Computed values

1. V15Al [Pm-3m]: r2SCAN meta-GGA log moment slope with log volume 7.72, hydrostatic bulk modulus 155 GPa
2. Pd4PtAu [P4/mmm]: r2SCAN meta-GGA log moment slope with log volume 1.83, hydrostatic bulk modulus 190 GPa
3. Ti3Te4 [C2/m]: r2SCAN meta-GGA log moment slope with log volume 1.59, hydrostatic bulk modulus 50.7 GPa
4. orthorhombic Al3TiV2 [Cmmm, No. 65]: r2SCAN meta-GGA log moment slope with log volume 2.12, hydrostatic bulk modulus 116 GPa
5. LaAgAs [P63/mmc]: r2SCAN meta-GGA log moment slope with log volume 4.61, hydrostatic bulk modulus 75.9 GPa
6. MgMnGe [P4/nmm]: r2SCAN meta-GGA log moment slope with log volume 0.63, hydrostatic bulk modulus 67.2 GPa
7. monoclinic Ge2MnO6Zn [C2/c, No. 15]: r²SCAN+U log moment slope with log volume 0.02, hydrostatic bulk modulus 70.7 GPa
8. rhombohedral Fe3Hf2Mn [R-3m, No. 166]: r2SCAN meta-GGA log moment slope with log volume 1.29, hydrostatic bulk modulus 149 GPa
9. monoclinic Co4Ir3Ni [C2/m, No. 12]: r2SCAN meta-GGA log moment slope with log volume 0.79, hydrostatic bulk modulus 235 GPa
10. tetragonal MnPd9Sb2 [P4/mmm, No. 123]: r2SCAN meta-GGA log moment slope with log volume 0.13, hydrostatic bulk modulus 162 GPa
11. orthorhombic Co5GaNi2 [Amm2, No. 38]: r2SCAN meta-GGA log moment slope with log volume 0.65, hydrostatic bulk modulus 204 GPa
12. rhombohedral Fe3Nb2Zn [R-3m, No. 166]: r2SCAN meta-GGA log moment slope with log volume 1.48, hydrostatic bulk modulus 167 GPa
13. tetragonal BiFePt5 [P4/mmm, No. 123]: r2SCAN meta-GGA log moment slope with log volume 0.52, hydrostatic bulk modulus 171 GPa
14. orthorhombic CrO2 [Pnma, No. 62]: r²SCAN+U log moment slope with log volume 0.50, hydrostatic bulk modulus 111 GPa; vs measured: CrO2 (P42/mnm): bulk modulus 235 GPa (powder, high-pressure X-ray diffraction)
15. orthorhombic B2Mn6Si [Immm, No. 71]: r2SCAN meta-GGA log moment slope with log volume 1.50, hydrostatic bulk modulus 147 GPa
16. rhombohedral Fe3Ga2 [R-3m, No. 166]: r2SCAN meta-GGA log moment slope with log volume 0.63, hydrostatic bulk modulus 145 GPa
17. tetragonal AlNi6Ti [P4/mmm, No. 123]: r2SCAN meta-GGA log moment slope with log volume 1.42, hydrostatic bulk modulus 209 GPa
18. orthorhombic B7Fe4Nb3 [Cmcm, No. 63]: r2SCAN meta-GGA log moment slope with log volume 1.65, hydrostatic bulk modulus 272 GPa
19. monoclinic AlRh2Ti6 [C2/m, No. 12]: r2SCAN meta-GGA log moment slope with log volume 1.01, hydrostatic bulk modulus 139 GPa
20. ZrTi2Zn3 [P4/mmm]: r2SCAN meta-GGA log moment slope with log volume 14.7, hydrostatic bulk modulus 112 GPa
21. orthorhombic CeCuGe2 [Cmcm, No. 63]: r2SCAN meta-GGA log moment slope with log volume 0.49, hydrostatic bulk modulus 86.0 GPa
22. monoclinic Ba8GaIn2 [C2/m, No. 12]: r2SCAN meta-GGA log moment slope with log volume 1.56, hydrostatic bulk modulus 14.3 GPa
23. monoclinic Ni5Sn [C2/m, No. 12]: r2SCAN meta-GGA log moment slope with log volume 2.69, hydrostatic bulk modulus 188 GPa
24. Sr6Ga2N [P21/c]: r2SCAN meta-GGA log moment slope with log volume 0.18, hydrostatic bulk modulus 19.6 GPa
25. La9Al3N2 [P-3m1]: r2SCAN meta-GGA log moment slope with log volume 2.30, hydrostatic bulk modulus 48.4 GPa
26. cubic Fe3W [Fm-3m, No. 225]: r2SCAN meta-GGA log moment slope with log volume 1.15, hydrostatic bulk modulus 218 GPa
27. monoclinic AgLa2Si [P21/m, No. 11]: r2SCAN meta-GGA log moment slope with log volume 0.86, hydrostatic bulk modulus 55.9 GPa
28. YSc9Zr2 [P4/mmm]: r2SCAN meta-GGA log moment slope with log volume 1.00, hydrostatic bulk modulus 56.5 GPa
29. tetragonal CCoPdY2 [P4/mmm, No. 123]: r2SCAN meta-GGA log moment slope with log volume 2.38, hydrostatic bulk modulus 115 GPa
30. tetragonal CuMg4O5 [I4/mmm, No. 139]: r2SCAN meta-GGA log moment slope with log volume 0.11, hydrostatic bulk modulus 172 GPa
31. Hf2Co7 [Fmmm]: r2SCAN meta-GGA log moment slope with log volume 0.95, hydrostatic bulk modulus 178 GPa
32. trigonal AlCo8Zr3 [P3m1, No. 156]: r2SCAN meta-GGA log moment slope with log volume 1.54, hydrostatic bulk modulus 159 GPa